According to WC, ordered IrSi0.25Ge0.75 in Pm, No. 6 (remark: doubtful: it includes the strain energy of another functional's geometry) has a formation energy from the elements of -0.42 eV/atom.
At the TPSS level, lithium iron phosphide (LiFeP) in P4/nmm, No. 129 (uniaxial [110] strain of +1.5%) shows a N(E) within ~0.2 eV of E_F of 0.502 states/eV per atom.
According to PBEsol, strontium nickel oxide (SrNiO2) in Cmcm, No. 63 ((001)-layered antiferromagnetic order) has a net magnetization of 0.00 μB per atom.
At the PBEsol level, stannite Cu2CdSnTe4 shows a cell volume per atom of 29.3 Å³/atom.
At the PBE+D3(BJ) level, a nanosheet of BiSb3Te6 (ε_biax = +1.5% in plane) (remark: doubtful) shows a harmonic mean of the directional hole effective masses of 0.583 m_e.
According to rev-vdW-DF2, Cd3F2Br4 in I4/mmm, No. 139 (+2.4% biaxial (001) strain at constant perpendicular cell length) has a calculated E_g (direct) of 1.605 eV.
According to PBE+D3(BJ), ordered Hf0.8Zr0.2Se2 in P-3m1, No. 164 has a formation energy from the elements of -1.34 eV/atom.
According to LDA, MgCd2ZnS4 in P3m1 has a calculated E_g (direct) of 1.274 eV.
According to MACE-MPA-0 (machine-learned potential), scandium indium gallium oxide (Sc2InGaO6) in R3, No. 146 (biaxial ε_∥ = -2.25%, (10-10) plane) has a cell volume per atom of 11.5 Å³/atom.
According to HSE06, lithium oxide (Li2O) in Pn-3m, No. 224 has a calculated E_g (direct) of 4.731 eV.
At the r2SCAN+rVV10 level, La2Si2O7 in Fd-3m, No. 227 (uniaxial [001] strain of -2.4%) shows a cell volume per atom of 11.2 Å³/atom. Measurements on unstrained La2Si2O7 (P-1) find a volume of 13.17 Å³/atom (diffraction).
At the PBE+D3(BJ) level, PbZnSiS4 in R3m, No. 160 (at 6 GPa) shows a volume strain ε_V of -12.46 %.
According to LDA, a nanosheet of zirconium telluride (ZrTe2) (ε_biax = +1.5% in plane) has a N(E) within ~0.2 eV of E_F of 0.324 states/eV per atom and an average in-plane stress (tensile positive) of 0.734 N/m.
According to PBEsol, hcp Zn in P63/mmc, No. 194 ([0001] axis strained by +2%, remaining dimensions unchanged) has a lowest q = 0 optical phonon frequency ν_opt (minus sign if imaginary) of 70.80 cm⁻¹.
At the r2SCAN level, manganese arsenide (Mn2As) in P4/nmm, No. 129 (moments aligned ferromagnetically) shows a N(E) within ~0.2 eV of E_F of 0.646 states/eV per atom, a spin polarisation near the Fermi level of -14.99 % and a maximum site-projected spin moment of 3.382 μB. Experimentally, Mn2As (Cu2Sb (C38) type, P4/nmm) has an ordered moment of 3.5 μB (for Mn, 298 K, B site, neutron diffraction).
According to r2SCAN, the Au-Cu-In-Sn compound Au4CuIn2Sn in Pmm2, No. 25 has a formation energy from the elements of -0.09 eV/atom.
According to PBE, KCuH3 in I4/mcm (+1.5% biaxial strain in the (001) plane) has a lattice strain perpendicular to the (001) planes of -0.389 %.
At the SevenNet-0 (machine-learned potential) level, Mg2SnGeO6 in R3, No. 146 (uniaxial [11-20] strain of -1%) shows an E_strained − E_unstrained of 0.745 meV/atom and a uniaxial stress (tension positive) of -2.158 GPa.
According to LDA (VWN), hafnium sulfide (HfS2) in Pa-3, No. 205 (remark: doubtful: it includes the strain energy of another functional's geometry) has a total energy relative to the octahedrally coordinated 1T polytype of 251.6 meV/atom.
According to PBE0@PBE, GeCO4 in Cc, No. 9 (with the lattice vectors of SiCO4) has a calculated VBM–CBM gap of 7.18 eV.
According to PET-OMat-S (machine-learned potential), Ga4Al2P3As3 in Cm has a lowest q = 0 optical phonon frequency ν_opt (minus sign if imaginary) of 65.46 cm⁻¹.
At the r2SCAN level, the Na-Zn compound Na2Zn in I4/mcm, No. 140 (remark: doubtful: it relaxed to a cell whose proportions differ from the given one's by over 8%) shows a N(E) within ~0.2 eV of E_F of 0.340 states/eV per atom.
At the PBE+D3(BJ) level, wurtzite HgSe in P63mc shows a cell volume per atom of 29.4 Å³/atom. When HgSe (F-43m) is measured, the volume is 27.98 Å³/atom (diffraction).
According to PBEsol, hexagonal Gd2O3 (biaxial ε_∥ = +1%, (0001) plane) (remark: doubtful) has a harmonic mean of the directional hole effective masses of 1.000 m_e.
According to PBE, Ag2CdIn in Pmm2 (remark: without LO-TO splitting) has a highest Γ-point phonon frequency of 148 cm⁻¹.
At the r2SCAN level, the Y-Ga compound YGa2 in P6/mmm, No. 191 shows a lowest q = 0 optical phonon frequency ν_opt (minus sign if imaginary) of 52.77 cm⁻¹.
According to SevenNet-l3i5 (machine-learned potential), lanthanum titanium oxide (La3TiO6) in P-62m, No. 189 has a formation energy from the elements of -3.21 eV/atom.
According to LDA, orthorhombic tridymite (SiO2) in C2221, No. 20 has an effective mass of electrons of 0.66 m_e. In the lab, SiO2 (amorphous) shows an electron mass of 0.5 m_e (film, tunnelling effective mass, thermally grown thin oxide, Fowler-Nordheim tunnelling).
According to SevenNet-0 (machine-learned potential), Sn3GeSi2N8 in Pm, No. 6 (uniaxial [001] strain of -1%) has a cell volume per atom of 13.9 Å³/atom.
According to PBE, hafnium carbide (HfC) in P63mc, No. 186 (biaxial ε_∥ = -1%, (0001) plane) (remark: doubtful) has a static ε_r of 20.3.
According to r2SCAN, ordered Sr0.5Ca0.5H2 in Pmn21, No. 31 (remark: doubtful) has a harmonic mean of the directional hole effective masses of 2.387 m_e.
According to LDA, LiV2O4 in Fd-3m has a N(E) within ~0.4 eV of E_F of 0.718 states/eV per atom, a spin polarisation near the Fermi level of 50.38 % and a maximum site-projected spin moment of 0.855 μB.